Simulation summary

DFT-r2SCAN gives Y3ScSn2 (space group Ibam) a Curie Weiss temperature of 12 K.

DFT-r2SCAN predicts that SrFe2Al10 (space group Cmcm) (remark: With all its spins parallel, the crystal lies 6.8 meV per spin above this order in r2SCAN, which is far less than in the model. So its spins don't follow the model, and none of these values can be relied on) has a Curie Weiss temperature of 46 K.

DFT-r2SCAN predicts that Ti3Pd2Cu (space group Cmmm) has a Curie Weiss temperature of 231 K.

DFT-r2SCAN gives Pt2NiGe (space group P4/mmm) a Curie Weiss temperature of -4.6 K and a fastest magnon speed of 110 km/s.

DFT-r2SCAN gives Ca2CoIrO6 (space group P-1) a Curie Weiss temperature of 58 K.

DFT-r2SCAN predicts that Nb6CoRu (space group Pm-3) has a Curie Weiss temperature of -226 K.

r2SCAN+U gives EuIn2P2 (space group P63/mmc) a Curie Weiss temperature of 27 K. Experimentally, it has a Curie-Weiss temperature of 26 K (in the basal plane, by magnetic susceptibility, on a single crystal).

DFT-r2SCAN predicts that Tl2FePd3S6 (space group P-3m1) has a Curie Weiss temperature of -6.7 K.

DFT-r2SCAN predicts that CrMn3 (space group P4/mmm) has a Curie Weiss temperature of -2600 K.

DFT-r2SCAN gives La3Ni2O7 (space group Cmcm) a Curie Weiss temperature of 192 K.

DFT-r2SCAN gives NiRhO2 (space group R-3m) a Curie Weiss temperature of -332 K.

DFT-r2SCAN gives Cs3Ag2Cl2F5 (space group I4/mmm) a Curie Weiss temperature of 22 K.

DFT-r2SCAN gives Li3Cr3TiO8 (space group R-3m) a Curie Weiss temperature of -221 K.

DFT-r2SCAN predicts that CaFe2Al10 (space group Cmcm) has a Curie Weiss temperature of 124 K.

DFT-r2SCAN predicts that LaFe2Ga2B (space group P4/mmm) (remark: With all its spins parallel, the crystal lies 37 meV per spin above this order in r2SCAN, which is far more than in the model. So its spins don't follow the model, and none of these values can be relied on) has a Curie Weiss temperature of 179 K.

DFT-r2SCAN gives Cr2VS4 (space group C2/m) (remark: With all its spins parallel, the crystal lies 158 meV per spin above this order in r2SCAN, which is far more than in the model. So its spins don't follow the model, and none of these values can be relied on) a Curie Weiss temperature of -43 K, a fastest magnon speed of 18 km/s and a slowest magnon speed of 9.3 km/s.

DFT-r2SCAN gives C14 VBe2 (space group P63/mmc) (remark: The state that began with all its spins parallel has moments of quite other sizes, and lies 0.43 meV per spin above this order in r2SCAN, which is far less than in the model. So its spins don't follow the model, and none of these values can be relied on) a Curie Weiss temperature of 3.7 K.

DFT-r2SCAN gives Sr3Co2NbO9 (space group C2) a Curie Weiss temperature of 220 K.

DFT-r2SCAN gives Cu2AlCrO4 (space group P-3m1) a Curie Weiss temperature of -261 K.

DFT-r2SCAN predicts that MnFe (space group Pmma) has a Curie Weiss temperature of 512 K.

DFT-r2SCAN gives NbCoIrZn (space group F-43m) a Curie Weiss temperature of 119 K.

DFT-r2SCAN predicts that Zr6VGa2 (space group P-62m) has a Curie Weiss temperature of 142 K.

DFT-r2SCAN predicts that chromium monogermanide (space group P213) has a Curie Weiss temperature of -1030 K.

DFT-r2SCAN gives V4Rh5In (space group P4/mmm) a Curie Weiss temperature of 95 K.